[PBEsol] RuCuAl₂ (P4/mmm, tetragonal): formation energy = -0.5 eV per atom
[PBEsol] TiSn₃S₆Se₂ (Cm, monoclinic): volume = 23 Å³ per atom
[PET-OMat-S (machine-learned potential)] TaZn₂ (Cmmm, orthorhombic): formation energy = 0.0 eV per atom
[LDA] NaTiSSe (Pmm2, orthorhombic), +1% biaxial strain in the (001) plane: volume = 25 Å³ per atom
[AM05] KCo₂In₉ (P6/mmm, hexagonal), +3% biaxial strain in the (10-10) plane: density of states within about 0.4 eV of the Fermi level = 0.410 states/eV per atom
[rev-vdW-DF2] KPS₃ (C2/m, monoclinic): hole mass (harmonic mean over directions) = 1.865 m_e
[SevenNet-0 (machine-learned potential)] NdPd₂Si₂ (I4/mmm, tetragonal), +0.8% biaxial strain in the (001) plane: energy relative to the unstrained cell = 0.911 meV/atom, mean in-plane stress, positive in tension = 1.032 GPa
[PBEsol] La₃ScN (Pm3̄m, cubic): density = 5.997 g/cm³, mean distance to the nearest neighbour = 2.755 Å, lattice constant a = 5.088 Å, mean distance from the Sc site to its 12 nearest neighbours = 3.598 Å
[rigid-ion Morse (force field)] Ba₂SrCaTi₄O₁₂ (I4/mmm, tetragonal), -3% biaxial strain in the (110) plane, other dimensions held: energy relative to the unstrained cell = 30.67 meV/atom, mean in-plane stress, positive in tension = -14.36 GPa
[PET-OMAD-S+D3(BJ) (machine-learned potential)] CaMg₂Sb₂ (P3̄m1, trigonal), +0.5% uniaxial strain along [11-20]: energy relative to the unstrained cell = 0.139 meV/atom, uniaxial stress, positive in tension = 0.346 GPa
[HSE03] BaSrTi₂O₆ (Fm3̄m, cubic): computed smallest direct gap = 2.941 eV [measured: BaSrTi2O6 (alloy, Pm-3m): smallest direct gap = 3.96 eV (film, optical transmittance)]
[r2SCAN] W3MoO12 (P4): mean electron effective mass = 0.28 electron masses
[MACE-MPA-0 (machine-learned potential)] NaYIr₅Ag₅ (Cmm2, orthorhombic), at 9 GPa: volume = 18 Å³ per atom
[revPBE] BiAsS3, sheet: electron affinity = 4.5 eV
[MEAM (force field)] MnFe2Ni5 (C222) (remark: without LO-TO splitting): highest zone-center phonon frequency = 290 cm⁻¹
[PBE] LaPb₂TaO₆ (C2/m, monoclinic), -1.2% biaxial strain in the (001) plane: mean electron effective mass = 0.36 electron masses
[PET-OMat-S (machine-learned potential)] W₂MoSi₆ (C222, orthorhombic), -3.6% biaxial strain in the (010) plane: energy relative to the unstrained cell = 54.28 meV/atom, mean in-plane stress, positive in tension = -18.70 GPa
[MACE-MPA-0 (machine-learned potential)] EuCo₂As₂ (I4/mmm, tetragonal) (remark: doubtful: it relaxed to a cell whose proportions differ from the given one's by over 8%): formation energy = -0.7 eV per atom
[PBE] cubic perovskite CaSnO3 (Pm-3m): bulk modulus = 148 GPa [measured: CaSnO3 (Pnma): bulk modulus = 163 GPa]
[PBEsol] Co₃Cu₃Sn₂ (Pmm2, orthorhombic), +2.4% uniaxial strain along [100]: lattice constant a = 4.341 Å, lattice constant b = 5.287 Å, lattice constant c = 4.552 Å, density = 9.613 g/cm³, mean distance to the nearest neighbour = 2.522 Å, shortest distance from Cu to its first shell of neighbours = 2.470 Å
[PBEsol] Fe5Co2Ni3 (P4/mmm), +3.38% shear strain between [001] and [110]: density of states within about 0.2 eV of the Fermi level = 0.944 states/eV per atom, spin polarisation near the Fermi level = -30.64 %, largest spin moment on one atom = 2.546 μB, energy relative to the unstrained cell = 5.061 meV/atom, shear stress = 4.389 GPa
[PET-MAD-S 1.6 (machine-learned potential)] alpha-Sn (Fd-3m) (remark: without LO-TO splitting): highest zone-center phonon frequency = 179 cm⁻¹ [measured: Sn (alpha (diamond cubic), Fd-3m): highest zone-centre phonon = 196.7 cm⁻¹ (film, 300 K, Raman mapping)]
[r2SCAN] TaCrMo₂N₄ (P6̄m2, hexagonal), -2.25% uniaxial strain along [11-20], other dimensions held: density of states within about 0.2 eV of the Fermi level = 0.455 states/eV per atom, energy relative to the unstrained cell = 9.949 meV/atom, uniaxial stress, positive in tension = -14.81 GPa
[RPBE] B1 ZnO: energy relative to the wurtzite structure = 174.6 meV/atom
[AM05] TiTaGe₂Si₂ (F222, orthorhombic): formation energy = -0.5 eV per atom
[PBEsol] MgZnNF (P6̄m2, hexagonal), -3% biaxial strain in the (0001) plane, other dimensions held (remark: without LO-TO splitting): highest zone-center phonon frequency = 508 cm⁻¹
[PBEsol] AlTaO₄ (C2/m, monoclinic), -1% biaxial strain in the (001) plane: mean electron effective mass = 1.16 electron masses
[GW (G0W0 from PBE)] In₂AlP₃ (P3m1, trigonal): computed band gap = 1.8 eV
[PBE] La3MnBi5 (P63/mcm): largest spin moment on one atom = 3.650 μB
[PBE] ReSeTe (P6̄m2, hexagonal): net magnetic moment = 0.1 μB per atom
[SevenNet-l3i5 (machine-learned potential)] SrAl2TiO6 (R32) (remark: without LO-TO splitting): highest zone-center phonon frequency = 805 cm⁻¹
[LDA] SnSiC₂ (P3m1, trigonal), on the lattice of PbSiC2: computed band gap = 1.0 eV